With WC, we obtain for NiCo6Fe2Lu3 [R-3m] a calculated energy band gap of 0.00 eV.

With rev-vdW-DF2, we obtain for MoSn3S4Se4 [Pm] a formation energy from the elements of -0.41 eV atom⁻¹.

With PBEsol, we obtain for Ni2MoCrTi4 [P4/mmm] an electronic density of states near the Fermi level (within about 0.2 eV) of 0.929 states/eV per atom, a Hill shear modulus of 60.31 GPa, a Young's modulus (Voigt–Reuss–Hill average) of 162.5 GPa, an elastic modulus C11 of 264.4 GPa, an elastic modulus C12 of 156.8 GPa and an elastic modulus C13 of 116.5 GPa.

Calculations on NiTbC2 [Amm2] with r2SCAN yield a mean atomic volume of 12.2 Å3/atom.

Calculations on Co2Sc2Mg3 [C2/m] (-1.6% uniaxial strain along [001]) with PBEsol yield a mean atomic volume of 18.0 Å3/atom.

Calculations on BaCrS2 [P4/nmm] with HSE06 yield a net magnetization of 1.00 μ_B/atom.

With TASK, we obtain for Be3Pb3S2Se4 [Cm] (+1.5% uniaxial strain along [010]) a calculated smallest valence-to-conduction band gap at the same k-point of 2.443 eV.

Calculations on YFe2O6 [P-31m] with PBEsol yield a highest spin moment of any atom of 1.925 μ_B.

Calculations on ordered Ba0.5Ca0.5N2 [C2] (+3% shear strain between [001] and [010]) with OFR2 yield an electronic density of states near the Fermi level (within about 0.2 eV) of 0.459 states/eV per atom.

With HSE06, we obtain for HfBi2SrO6 [R3] a mean atomic volume of 15.8 Å3/atom.

With optPBE-vdW, we obtain for Ge2Bi2S5 [P-3m1] (+2.4% biaxial strain in the (0001) plane) an energy at which optical absorption first reaches 10 per micrometre of 1.524 eV, an optical reflectance for 589 nm light of 52.84 %, a n at 589 nm of 5.688, a 589 nm extinction coefficient of 1.875, a n at 193 nm of 0.653 and a 193 nm extinction coefficient of 1.336.

Calculations on In3Ni5 [Cmmm] with SevenNet-l3i5 (machine-learned potential) yield a bulk modulus B of 133 GPa.

Calculations on ScZn2LiO4 [I-42m] with OFR2 yield an average electron effective mass of 0.39 m₀.

With PBEsol, we obtain for Al6AsP5 [Cm] (+1% uniaxial strain along [001]) a mean atomic volume of 20.9 Å3/atom.

Calculations on ordered Mg0.5Cd0.25Zn0.25Te [I-42m] (+1% biaxial strain in the (001) plane) with PBEsol yield an average electron effective mass of 0.12 m₀.

Calculations on Cu6LuN8 [Fm-3m] with r2SCAN yield an electronic density of states near the Fermi level (within about 0.4 eV) of 0.331 states/eV per atom, a DOS spin polarization near EF of -24.21 %, a Hill shear modulus of 35.80 GPa, a Young's modulus (Voigt–Reuss–Hill average) of 99.60 GPa, an elastic modulus C11 of 194.4 GPa and an elastic modulus C12 of 131.5 GPa.

With HSE06, we obtain for Ca2MnBr6 [R-3] a highest spin moment of any atom of 4.569 μ_B.

Calculations on Rh2NpGe2 [I4/mmm] (+1% biaxial strain in the (110) plane) with PBEsol yield a net magnetization of 0.84 μ_B/atom.

With rVV10, we obtain for C5H5BrIN [P21/m] a bulk modulus B of 14 GPa.

With r2SCAN, we obtain for Bi4Cd5Sr [P-3m1] (+1% uniaxial strain along [11-20], other dimensions held) an electronic density of states near the Fermi level (within about 0.2 eV) of 0.236 states/eV per atom, an E_strain of 0.358 meV per atom and a σ_uniaxial (tensile > 0) of 0.572 GPa.

Calculations on RhLaCd2 [Cmcm] with PET-MAD-S 1.6 (machine-learned potential) yield a mean atomic volume of 22.5 Å3/atom.

With GW (G₀W₀@r2SCAN), we obtain for C3H20Cl2N2O5Pt [P-1] (at 1.5 GPa) a calculated smallest valence-to-conduction band gap at the same k-point of 4.695 eV.

Calculations on Al4AgMgBa2 [C2/m] with optB88-vdW yield an electronic density of states near the Fermi level (within about 0.2 eV) of 0.680 states/eV per atom.

With rev-vdW-DF2, we obtain for BiIn5Te9 [Cm] (remark: doubtful: this method may have relaxed the cell to another structure than the given one) a mean atomic volume of 31.6 Å3/atom.

Calculations on Hf3VCo4 [P4/mmm] (+2% biaxial strain in the (001) plane, other dimensions held) with HSE06 yield a net magnetization of 0.64 μ_B/atom.

Calculations on AgNbHf [I4mm] (on the lattice of HfZrAg) with MACE-MPA-0 (machine-learned potential) yield an elastic modulus C44 of 41.19 GPa, a ν (Hill average) of 0.403, a polycrystalline longitudinal elastic wave velocity vl of 3.093 km/s, a polycrystalline shear wave velocity of 1.249 km/s and a Debye characteristic temperature from elastic data of 152.5 K.

Calculations on RuNb2 [I4/mmm] with LDA yield an electronic density of states near the Fermi level (within about 0.2 eV) of 0.919 states/eV per atom and an avg. Fermi velocity vF of 4.064 10⁵ m/s.

With evGW0@PBEsol, we obtain for SnBr2 (tin(II) bromide) [Pnma] a calculated smallest valence-to-conduction band gap at the same k-point of 3.587 eV. In the lab, SnBr2 (Pnma) shows a band gap of 3.4 eV (powder, 300 K, diffuse reflectance).

With HLE17, we obtain for CaF2 [Pnma] a calculated energy band gap of 8.94 eV. As measured, CaF2 (Fm-3m) has a band gap of 12.0 eV.

With LDA, we obtain for C4H4FN3O [P21/c] (at 4 GPa) a directionally averaged hole effective mass (harmonic mean) of 4.275 m₀.

Calculations on AlCoMn2 [F-43m] (+0.75% biaxial strain in the (110) plane) with PBEsol (remark: doubtful) yield a highest spin moment of any atom of 2.459 μ_B, an E_strain of 1.516 meV per atom and an average in-plane normal stress (+ tensile, − compressive) of 2.952 GPa.

Calculations on GaAl5NP3As2 [Pm] with PET-OMAD-S (machine-learned potential) yield a mean atomic volume of 19.2 Å3/atom.